First-principles data

Crystal; Space group; Case; Method; Remark; Theoretical band gap [eV]; experimental value
ordered Mg0.8Zn0.2O; Immm; under an applied pressure of 4 GPa; HSE06; -; 5.34; -
yttrium bismuth oxide Y6BiO12; R-3; (11-20) in-plane biaxial strain of -3%; vdW-DF2; -; 0.00; -
TaGe2; I4/mmm; -; HISS; -; 0.00; TaGe2 (phase not stated): band gap = 0 eV (metallic, no gap)
ordered InTe0.5Se0.5; Ima2; -; M05-2X; doubtful; 2.58; -
yttrium zirconium antimonide YZrSb; P4/nmm; -; r²SCAN+rVV10; -; 0.00; -
WPd2Ag intermetallic; P4/mmm; -; rMS-RPBEl; -; 0.00; -
LuFCl2; C2/c; under an applied pressure of 4 GPa; DSH; -; 7.98; -
MgZnO2; P-4m2; at 4.5 GPa; GW (G0W0 from r²SCAN); -; 4.27; MgZnO2 (alloy, P63mc): band gap = 4.5 eV (film)
tetragonal lead titanate; -; -; DD-RSH-CAM; -; 4.07; -
cadmium gallate; Fd-3m; lattice fixed to that of CdIn2O4; PBEsol; -; 0.70; -
barium palladium arsenide BaPdAs2; Cmcm; lattice fixed to that of BaPdSb2; r²SCAN; -; 0.00; -
zirconium titanium oxide ZrTi2O6; Cm; -; OFR2; -; 3.08; -
antifluorite lithium oxide; -; +1% [001] uniaxial strain; PBEsol+D3(BJ); -; 4.92; unstrained Li2O (Fm-3m): band gap = 8.0 eV
Sn3O4; P21/c; +2.4% biaxial strain in the (100) plane; HSE06; -; 2.65; Sn3O4 (P21/c): band gap = 2.61 eV (nanostructure, diffuse reflectance)
lanthanum scandium indium telluride La2ScIn3Te6; Cm; -; HSE06; -; 0.67; -
beryllium mercury sulfide BeHg3S4; I-42m; +1% (001) biaxial strain, out-of-plane dimension fixed; evGW0@r²SCAN; -; 1.32; -
lithium strontium orthosilicate; I-42m; -; OFR2; -; 5.30; -
InSbS4; I-4; -; DD-r²SCANH; -; 3.39; -
CaMn2Bi2; I4/mmm; at 0.5 GPa; HSE06; -; 0.31; -
Pb6S3Se2Te; C2/m; -; HSE06; -; 0.83; -
sodium cadmium hydride Na3CdH5; I4/mcm; -; HISS; -; 4.48; -
Ga5P3As2; C2; -; HLE16; -; 1.64; GaAs0.4P0.6 (alloy, F-43m): band gap = 2.1 eV (300 K)
rock-salt YN; Fm-3m; +1.2% shear strain between [001] and [110]; r²SCAN+rVV10; -; 0.52; unstrained YN (Fm-3m): band gap = 1.5 eV
Pt5In intermetallic; C2/m; -; LDA; -; 0.00; -
francium lutetium indium iodide Fr2LuInI6; Fm-3m; -; HSE06; -; 3.21; -
ilmenite-type lithium niobate; R-3; (0001) in-plane biaxial strain of -0.5%; PBEsol; -; 3.97; unstrained LiNbO3 (trigonal, R3c): band gap = 4.2 eV (single crystal)
scandium gallium nitride Sc2GaN3; P2/m; lattice fixed to that of Sc2AlN3; HSE06; -; 1.67; -
ordered BaTe0.75S0.25; Pm-3m; -; HSE06; -; 2.46; -
AuIn2; Fm-3m; -; HSE12; -; 0.00; band gap = 0 eV (a metal, no gap)
Ba2TlIO6; R-3; -; AM05; -; 2.06; -
Hf2CrRh intermetallic; P4/mmm; -; WC; -; 0.00; -
Cd4Mg2Se5Te; Cm; -; GLLB-SC; -; 2.07; -